Computed values

formula & symmetry & case & theory & result & experiment \\
\hline
ScNi3Si2 & P6/mmm & - & MACE-MPA-0 (machine-learned potential) & second-order elastic constant C44 96.14 GPa; polycrystalline Poisson's ratio ν (Hill average) 0.232; longitudinal sound speed in the polycrystalline material 6.830 km/s; transverse sound velocity v_t of the polycrystalline aggregate 4.033 km/s; Θ_D (elastic) 562.7 K & - \\
Fe2Co3Cu3 intermetallic & P-4m2, #115 & - & PET-OMat-S (machine-learned potential) & second-order elastic constant C44 109.6 GPa; polycrystalline Poisson's ratio ν (Hill average) 0.312; longitudinal sound speed in the polycrystalline material 5.391 km/s; transverse sound velocity v_t of the polycrystalline aggregate 2.820 km/s; Θ_D (elastic) 417.1 K & - \\
C5GeSi4 & P3m1, #156 & - & PET-MAD-S 1.6 (machine-learned potential) & second-order elastic constant C44 147.4 GPa; polycrystalline Poisson's ratio ν (Hill average) 0.172; empirical-model Hv 25.77 GPa; longitudinal sound speed in the polycrystalline material 10.63 km/s; transverse sound velocity v_t of the polycrystalline aggregate 6.691 km/s; Θ_D (elastic) 996.0 K & - \\
ZrNbFe2Ir2Ga2 & P-4m2 & - & MACE-MPA-0 (machine-learned potential) & second-order elastic constant C44 92.63 GPa; polycrystalline Poisson's ratio ν (Hill average) 0.367; longitudinal sound speed in the polycrystalline material 4.700 km/s; transverse sound velocity v_t of the polycrystalline aggregate 2.156 km/s; Θ_D (elastic) 294.2 K & - \\
Ni2SnBi intermetallic & P3m1, #156 & - & SevenNet-l3i5 (machine-learned potential) & second-order elastic constant C44 48.96 GPa; polycrystalline Poisson's ratio ν (Hill average) 0.354; longitudinal sound speed in the polycrystalline material 3.791 km/s; transverse sound velocity v_t of the polycrystalline aggregate 1.804 km/s; Θ_D (elastic) 228.0 K & - \\
titanium nickel germanide (TiNiGe) & P-6m2, #187 & - & PET-OMat-S (machine-learned potential) & second-order elastic constant C44 71.96 GPa; polycrystalline Poisson's ratio ν (Hill average) 0.268; longitudinal sound speed in the polycrystalline material 5.896 km/s; transverse sound velocity v_t of the polycrystalline aggregate 3.322 km/s; Θ_D (elastic) 457.7 K & - \\
As3Ga4Sb & P6_3mc, #186 & same cell size and shape as Ga4SbP3 & GFN1-xTB (tight binding) & second-order elastic constant C44 20.47 GPa; polycrystalline Poisson's ratio ν (Hill average) 0.340; longitudinal sound speed in the polycrystalline material 4.522 km/s; transverse sound velocity v_t of the polycrystalline aggregate 2.229 km/s; Θ_D (elastic) 258.8 K & - \\
Bi2Sb2Te3 & R-3m & - & rVV10 & second-order elastic constant C44 27.23 GPa; polycrystalline Poisson's ratio ν (Hill average) 0.269; longitudinal sound speed in the polycrystalline material 2.978 km/s; transverse sound velocity v_t of the polycrystalline aggregate 1.673 km/s; Θ_D (elastic) 169.5 K & - \\
Al5As3Bi3In & P3m1, #156 & - & DFT-PBEsol & second-order elastic constant C44 23.53 GPa; polycrystalline Poisson's ratio ν (Hill average) 0.285; longitudinal sound speed in the polycrystalline material 4.003 km/s; transverse sound velocity v_t of the polycrystalline aggregate 2.194 km/s; Θ_D (elastic) 239.4 K & - \\
Na4SeO5 & I4 & - & MACE-MPA-0 (machine-learned potential) & second-order elastic constant C44 33.87 GPa; polycrystalline Poisson's ratio ν (Hill average) 0.248; longitudinal sound speed in the polycrystalline material 4.568 km/s; transverse sound velocity v_t of the polycrystalline aggregate 2.644 km/s; Θ_D (elastic) 368.5 K & - \\
V4MnIr5 intermetallic & P4/mmm, #123 & - & MACE-MPA-0 (machine-learned potential) & second-order elastic constant C44 115.1 GPa; polycrystalline Poisson's ratio ν (Hill average) 0.290; longitudinal sound speed in the polycrystalline material 5.099 km/s; transverse sound velocity v_t of the polycrystalline aggregate 2.773 km/s; Θ_D (elastic) 383.3 K & - \\
Cl2O2U & R-3m, #166 & - & SevenNet-l3i5+D3(BJ) (machine-learned potential) & second-order elastic constant C44 12.23 GPa; polycrystalline Poisson's ratio ν (Hill average) 0.305 & - \\
barium zirconium oxide (Ba2ZrO4) & I4/mmm, #139 & same cell size and shape as Ba2AlO4 & PET-OMAD-S (machine-learned potential) & second-order elastic constant C44 24.47 GPa; polycrystalline Poisson's ratio ν (Hill average) 0.366 & - \\
Hf2RuAl3 intermetallic & P6_3/mmc, #194 & - & PET-OMat-S (machine-learned potential) & second-order elastic constant C44 104.4 GPa; polycrystalline Poisson's ratio ν (Hill average) 0.240; longitudinal sound speed in the polycrystalline material 5.340 km/s; transverse sound velocity v_t of the polycrystalline aggregate 3.124 km/s; Θ_D (elastic) 402.3 K & - \\
AcFeO6Br & P312 & - & SevenNet-0 (machine-learned potential) & second-order elastic constant C44 43.24 GPa; polycrystalline Poisson's ratio ν (Hill average) 0.310; longitudinal sound speed in the polycrystalline material 5.151 km/s; transverse sound velocity v_t of the polycrystalline aggregate 2.705 km/s; Θ_D (elastic) 370.7 K & - \\
Ge4N8PbSi & I-4, #82 & - & PET-OMat-S (machine-learned potential) & second-order elastic constant C44 114.0 GPa; polycrystalline Poisson's ratio ν (Hill average) 0.283; longitudinal sound speed in the polycrystalline material 6.796 km/s; transverse sound velocity v_t of the polycrystalline aggregate 3.736 km/s; Θ_D (elastic) 537.2 K & - \\
sodium strontium oxide (Na2SrO2) & P-3m1, #164 & - & MACE-MPA-0 (machine-learned potential) & second-order elastic constant C44 46.56 GPa; polycrystalline Poisson's ratio ν (Hill average) 0.238; longitudinal sound speed in the polycrystalline material 5.856 km/s; transverse sound velocity v_t of the polycrystalline aggregate 3.434 km/s; Θ_D (elastic) 452.6 K & - \\
thallium gold selenide (TlAuSe) & P4/nmm, #129 & - & rev-vdW-DF2 & second-order elastic constant C44 4.67 GPa; polycrystalline Poisson's ratio ν (Hill average) 0.404 & - \\
calcium gold arsenide (CaAuAs) & P6_3mc, #186 & - & SevenNet-l3i5 (machine-learned potential) & second-order elastic constant C44 16.65 GPa; polycrystalline Poisson's ratio ν (Hill average) 0.333; longitudinal sound speed in the polycrystalline material 3.188 km/s; transverse sound velocity v_t of the polycrystalline aggregate 1.595 km/s; Θ_D (elastic) 187.7 K & - \\
Ta5Co4Mo intermetallic & P4/mmm, #123 & - & PET-OMat-S (machine-learned potential) & second-order elastic constant C44 66.95 GPa; polycrystalline Poisson's ratio ν (Hill average) 0.356; longitudinal sound speed in the polycrystalline material 4.596 km/s; transverse sound velocity v_t of the polycrystalline aggregate 2.175 km/s; Θ_D (elastic) 295.2 K & - \\
MgZrTe2 & P63/mmc & - & MACE-MPA-0+D3(BJ) (machine-learned potential) & second-order elastic constant C44 59.35 GPa; polycrystalline Poisson's ratio ν (Hill average) 0.256; longitudinal sound speed in the polycrystalline material 4.526 km/s; transverse sound velocity v_t of the polycrystalline aggregate 2.591 km/s; Θ_D (elastic) 297.4 K & - \\
BiGd4O4Sb & P4/mmm, #123 & - & MACE-MPA-0 (machine-learned potential) & second-order elastic constant C44 26.92 GPa; polycrystalline Poisson's ratio ν (Hill average) 0.305; longitudinal sound speed in the polycrystalline material 3.783 km/s; transverse sound velocity v_t of the polycrystalline aggregate 2.003 km/s; Θ_D (elastic) 242.4 K & - \\
wurtzite CdS & - & - & PET-OMat-S (machine-learned potential) & second-order elastic constant C44 15.57 GPa; polycrystalline Poisson's ratio ν (Hill average) 0.352; longitudinal sound speed in the polycrystalline material 4.080 km/s; transverse sound velocity v_t of the polycrystalline aggregate 1.951 km/s; Θ_D (elastic) 220.0 K & C44 = 14.8 GPa (wurtzite), Poisson's ratio = 0.38 (hexagonal, 293 K, polycrystal average from single-crystal data), longitudinal speed of sound = 4.24 km/s (wurtzite), transverse speed of sound = 1800 m/s (hexagonal, class 6mm, piezoelectrically stiffened shear mode v4D), Debye temperature = 219 K (wurtzite, 0 K) \\
Co & Pm-3n, #223 & - & DFT-PBEsol & second-order elastic constant C44 46.82 GPa; highest spin moment of any atom 1.746 Bohr magnetons; polycrystalline Poisson's ratio ν (Hill average) 0.351; longitudinal sound speed in the polycrystalline material 6.050 km/s; transverse sound velocity v_t of the polycrystalline aggregate 2.895 km/s; Θ_D (elastic) 440.9 K & Co (P63/mmc): ordered moment = 1.72 μB (for Co, 0 K, neutron diffraction), Poisson's ratio = 0.31 (polycrystal, 295 K), transverse speed of sound = 3.1 km/s (293 K), Debye temperature = 443 K (0 to 4.5 K, calorimetric); Co (hcp, P63/mmc): longitudinal speed of sound = 5730 m/s (293 K) \\